{"compound": "Sr3Pt2Si4", "space_group": "C2/m, monoclinic", "method": "DFT-r2SCAN", "volume per atom [Å³ per atom]": 23.2}
{"compound": "Cs2SeI4", "space_group": "I4/mmm", "method": "r²SCAN+rVV10", "volume per atom [Å³ per atom]": 49.7}
{"compound": "Y3RhIn2Al3", "space_group": "P-62m, hexagonal", "method": "DFT-r2SCAN", "volume per atom [Å³ per atom]": 21.8}
{"compound": "YAgAuAl", "space_group": "F-43m, cubic", "method": "DFT-r2SCAN", "volume per atom [Å³ per atom]": 19.5}
{"compound": "ordered Mg0.5Zn0.5Al7", "space_group": "Amm2, orthorhombic", "method": "DFT-r2SCAN", "volume per atom [Å³ per atom]": 16.2}
{"compound": "Ba2PdSb2", "space_group": "C2/m, monoclinic", "method": "r²SCAN+rVV10", "volume per atom [Å³ per atom]": 33.5}
{"compound": "RbHgBeF6", "space_group": "C2, monoclinic", "method": "DFT-r2SCAN", "volume per atom [Å³ per atom]": 16.2}
{"compound": "C13H11BrN2O3S", "space_group": "P21, monoclinic", "method": "r²SCAN+rVV10", "volume per atom [Å³ per atom]": 10.2}
{"compound": "C8H8N2Na2O14U", "space_group": "P-1", "method": "r²SCAN+U", "volume per atom [Å³ per atom]": 10.4, "lab value": "volume = 10.46 Å³/atom (100 K, diffraction)"}
{"compound": "Zr6FeZn5", "space_group": "Immm", "method": "DFT-r2SCAN", "volume per atom [Å³ per atom]": 18.1}
{"compound": "TaB3", "space_group": "C2/m, monoclinic", "method": "DFT-r2SCAN", "volume per atom [Å³ per atom]": 8.6}
{"compound": "C8H12CuN6O6S2", "space_group": "P21/c", "method": "r²SCAN+rVV10", "volume per atom [Å³ per atom]": 10.5}